Task: estimate the RPBE result for neutral lithium in an interstitial position (Li_i) in CsGaTe2 (space group C2/c) (32-atom supercell, referenced to the pure elements) (remark: doubtful: it includes the strain energy of another functional's geometry).
Answer: defect formation enthalpy ΔH_f 0.39 eV

Task: estimate the r2SCAN+rVV10 result for C substituting for N in ZrN (space group I4/mmm) (under -0.75% of biaxial strain in the (001) plane, 25% C).
Answer: D(E) averaged from about 0.4 eV below to about 0.4 eV above E_F 0.265 states/eV per atom

Task: estimate the DFT-r2SCAN result for Lu2Co3Ru3B4 (space group Cmmm).
Answer: D(E) averaged from about 0.4 eV below to about 0.4 eV above E_F 0.441 states/eV per atom

Q: What does DFT-r2SCAN give for a sheet of LaTe3?
A: The D(E) averaged from about 0.4 eV below to about 0.4 eV above E_F is 0.655 states/eV per atom.

Q: What does DFT-PBEsol give for beta-LiPb(110) surface (9.9 Å thick layer)?
A: The D(E) averaged from about 0.2 eV below to about 0.2 eV above E_F is 0.464 states/eV per atom.

Task: estimate the TPSS result for InGaSb2 (space group Cm).
Answer: D(E) averaged from about 0.4 eV below to about 0.4 eV above E_F 0.053 states/eV per atom

Q: What does TPSS give for SnGe2Te3(010) surface (space group Cm) (6.5 Å thick layer) (remark: doubtful: it includes the strain energy of another functional's geometry)?
A: The surface energy γ is 0.32 J m⁻².

Task: estimate the HSE06@PBE result for Hf3Ge3N8 (space group R3).
Answer: calculated max. energy gap near E_F 2.239 eV and calculated E_LUMO − E_HOMO 2.239 eV

Q: What does DFT-PBE give for the (010) surface of Fe3Co2Ni (space group Cmmm) (5.8 Å film)?
A: The WF is 4.74 eV.

Q: What does DFT-PBE give for a neutral native germanium interstitial (Ge_i) in Ge3N4 (space group I-43d) (supercell of 28 atoms)?
A: The calculated E_LUMO − E_HOMO is 0.000 eV.

Q: What does HSE06@PBE give for antifluorite Li2O(111) surface (7.9 Å thick layer)?
A: The E_vac − E_CBM is 0.91 eV.

Q: What does DFT-r2SCAN give for Cs2Rb3KBr6 (space group Cmmm)?
A: The m_e* is 0.34 m_e.

Measurements on FeNi3 (phase not stated) find a Debye temperature of 400 K (calorimetric, approximate value, specific heat).
Q: What does PET-OMat-S (machine-learned potential) give for L12 FeNi3?
A: The longitudinal sound speed in the polycrystalline material is 5.739 km/s, the transverse sound velocity v_t of the polycrystalline aggregate is 3.298 km/s and the θ_D from elastic constants is 490.3 K.

Task: estimate the AM05 result for Tl3SbS4 (space group I-43m).
Answer: ΔE_f -0.21 eV atom⁻¹

Task: estimate the DFT-r2SCAN result for the (11-20) surface of TiClF (space group P63/mmc) (6.1 Å film) (remark: doubtful: it includes the strain energy of another functional's geometry).
Answer: surface energy γ -0.44 J m⁻²

Q: What does DFT-PBE give for Cd substituting for In in Sc2InN3 (space group P-3m1) (1 in 6)?
A: The unit cell dimension a is 3.244 angstrom, the c-axis lattice parameter is 15.82 angstrom, the mean dopant–neighbour distance over the 6 closest atoms is 2.408 angstrom and the atomic volume change ΔΩ/Ω_0 is 0.373 %.

Task: estimate the r2SCAN+D3(BJ) result for YCl (space group R-3m).
Answer: D(E) averaged from about 0.2 eV below to about 0.2 eV above E_F 1.807 states/eV per atom and mean Fermi velocity ⟨v_F⟩ 0.917 10⁵ m/s

Q: What does r2SCAN+D3(BJ)-ATM give for 1T-TiSe2?
A: The D(E) averaged from about 0.4 eV below to about 0.4 eV above E_F is 0.234 states/eV per atom.

Task: estimate the DFT-PBE result for Al2Cu (space group P-3m1).
Answer: unit cell dimension a 2.878 angstrom and c-axis lattice parameter 6.202 angstrom

Q: What does optB88-vdW give for B2 TiZn(110) surface (8.8 Å thick layer)?
A: The surface energy γ is 1.92 J m⁻².

Q: What does MACE-MPA-0 (machine-learned potential) give for TaNbC2 (space group P-6m2)?
A: The mean atomic volume is 11.7 A^3/atom.

Task: estimate the DFT (LDA) result for Mg2SiGeO6 (space group R3).
Answer: static relative permittivity 9.6

As measured, PtSi (Pnma) has a formation enthalpy of -120 kJ/mol (298.15 K).
Task: estimate the optB86b-vdW result for orthorhombic PtSi (remark: doubtful: it includes the strain energy of another functional's geometry).
Answer: ΔE_f -0.64 eV atom⁻¹

Task: estimate the r2SCAN+rVV10 result for a substitutional phosphorus impurity at the sulfur site (P_S) (site 3 of 4) in WMoS4 (space group P-3m1) (1/32 substitution).
Answer: ΔE_sub 1.95 eV